Relaxed structures from a DFT study of 2H-MoS2 (P63/mmc) with Zr on 2% of the Mo sites (3.7×10²⁰ cm⁻³); bulk layered crystal, periodic array of neutral dopants, at the undoped r2SCAN+rVV10 lattice

They can include metastable forms, forms that only their symmetry keeps from distorting, and reference structures, such as a clean host or a free molecule. Many lattices were held, and may come from another functional.

A doped cell (49 Mo, 100 S and 1 Zr atoms), relaxed in r2SCAN+rVV10 on the undoped crystal's lattice:
150
Lattice="0 0 -12.4361 7.933 -13.7404 0 -7.933 -13.7404 0" pbc="T T T"
S 0 -23.697 -10.908
S -1.597 -21.025 -10.885
S 1.597 -21.025 -10.885
S -3.167 -18.317 -10.889
S 0 -18.307 -10.89
S 3.167 -18.317 -10.889
S -4.727 -15.603 -10.885
S -1.575 -15.579 -10.89
S 1.575 -15.579 -10.89
S 4.727 -15.603 -10.885
S -6.243 -12.884 -10.908
S 6.243 -12.884 -10.908
S -3.131 -12.837 -10.885
S 0 -12.832 -10.889
S 3.131 -12.837 -10.885
S -4.763 -10.078 -10.87
S -1.585 -10.075 -10.883
S 1.585 -10.075 -10.883
S 4.763 -10.078 -10.87
S -3.172 -7.327 -10.883
S 0 -7.328 -10.883
S 3.172 -7.327 -10.883
S -1.587 -4.582 -10.883
S 1.587 -4.582 -10.883
S 0 -1.828 -10.87
Zr 0 -25.649 -9.327
Mo -1.595 -22.84 -9.327
Mo 1.595 -22.84 -9.327
Mo -3.179 -20.134 -9.327
Mo 0 -20.124 -9.327
Mo 3.179 -20.134 -9.327
Mo -4.746 -17.419 -9.327
Mo -1.581 -17.401 -9.327
Mo 1.581 -17.401 -9.327
Mo 4.746 -17.419 -9.327
Mo -6.298 -14.694 -9.327
Mo -3.149 -14.67 -9.327
Mo 0 -14.663 -9.327
Mo 3.149 -14.67 -9.327
Mo 6.298 -14.694 -9.327
Mo -4.703 -11.931 -9.327
Mo -1.568 -11.913 -9.327
Mo 1.568 -11.913 -9.327
Mo 4.703 -11.931 -9.327
Mo -3.175 -9.161 -9.327
Mo 0 -9.161 -9.327
Mo 3.175 -9.161 -9.327
Mo -1.587 -6.412 -9.327
Mo 1.587 -6.412 -9.327
Mo 0 -3.662 -9.327
S -1.597 -21.025 -7.769
S 1.597 -21.025 -7.769
S -3.167 -18.317 -7.765
S 0 -18.307 -7.764
S 3.167 -18.317 -7.765
S -4.727 -15.603 -7.769
S -1.575 -15.579 -7.764
S 1.575 -15.579 -7.764
S 4.727 -15.603 -7.769
S -3.131 -12.837 -7.769
S 0 -12.832 -7.765
S 3.131 -12.837 -7.769
S -4.763 -10.078 -7.784
S -1.585 -10.075 -7.771
S 1.585 -10.075 -7.771
S 4.763 -10.078 -7.784
S -3.172 -7.327 -7.771
S 0 -7.328 -7.771
S 3.172 -7.327 -7.771
S -1.587 -4.582 -7.771
S 1.587 -4.582 -7.771
S 0 -1.828 -7.784
S 0 -23.697 -7.746
S -6.243 -12.884 -7.746
S 6.243 -12.884 -7.746
S 0 -25.649 -4.667
S -1.587 -22.901 -4.667
S 1.587 -22.901 -4.667
S -3.174 -20.153 -4.667
S 0 -20.154 -4.667
S 3.174 -20.153 -4.667
S -4.761 -17.405 -4.667
S -1.587 -17.405 -4.666
S 1.587 -17.405 -4.666
S 4.761 -17.405 -4.667
S -6.346 -14.656 -4.667
S -3.174 -14.656 -4.667
S 0 -14.656 -4.666
S 3.174 -14.656 -4.667
S 6.346 -14.656 -4.667
S -4.76 -11.908 -4.667
S -1.587 -11.907 -4.667
S 1.587 -11.907 -4.667
S 4.76 -11.908 -4.667
S -3.174 -9.16 -4.667
S 0 -9.16 -4.667
S 3.174 -9.16 -4.667
S -1.586 -6.412 -4.667
S 1.586 -6.412 -4.667
S 0 -3.664 -4.667
Mo 0 -23.816 -3.109
Mo -1.587 -21.069 -3.109
Mo 1.587 -21.069 -3.109
Mo -3.174 -18.321 -3.109
Mo 0 -18.321 -3.109
Mo 3.174 -18.321 -3.109
Mo -4.76 -15.572 -3.109
Mo -1.587 -15.572 -3.109
Mo 1.587 -15.572 -3.109
Mo 4.76 -15.572 -3.109
Mo -6.346 -12.825 -3.109
Mo -3.174 -12.824 -3.109
Mo 0 -12.823 -3.109
Mo 3.174 -12.824 -3.109
Mo 6.346 -12.825 -3.109
Mo -4.76 -10.076 -3.109
Mo -1.587 -10.076 -3.109
Mo 1.587 -10.076 -3.109
Mo 4.76 -10.076 -3.109
Mo -3.173 -7.328 -3.109
Mo 0 -7.328 -3.109
Mo 3.173 -7.328 -3.109
Mo -1.586 -4.581 -3.109
Mo 1.586 -4.581 -3.109
Mo 0 -1.832 -3.109
S 0 -25.649 -1.551
S -1.587 -22.901 -1.551
S 1.587 -22.901 -1.551
S -3.174 -20.153 -1.551
S 0 -20.154 -1.551
S 3.174 -20.153 -1.551
S -4.761 -17.405 -1.551
S -1.587 -17.405 -1.552
S 1.587 -17.405 -1.552
S 4.761 -17.405 -1.551
S -6.346 -14.656 -1.551
S -3.174 -14.656 -1.551
S 0 -14.656 -1.552
S 3.174 -14.656 -1.551
S 6.346 -14.656 -1.551
S -4.76 -11.908 -1.551
S -1.587 -11.907 -1.551
S 1.587 -11.907 -1.551
S 4.76 -11.908 -1.551
S -3.174 -9.16 -1.551
S 0 -9.16 -1.551
S 3.174 -9.16 -1.551
S -1.586 -6.412 -1.551
S 1.586 -6.412 -1.551
S 0 -3.664 -1.551
